Calculated properties

Pb$_{4}$SnS$_{3}$Se$_{2}$ [I4mm], +1% uniaxial strain along [100]
functional: r2SCAN meta-GGA
average volume per atom: 27.6 A^3/atom

Tm6Co6Sb17 [I-43m]
functional: DFT (PBE)
average volume per atom: 23.7 A^3/atom

AgGaOS [P3m1]
functional: DFT (PBE)
average volume per atom: 17.5 A^3/atom

gray As [R-3m]
functional: PBE+D3(BJ)
average volume per atom: 20.9 A^3/atom
observed: volume 21.52 Å³/atom (299 K, diffraction)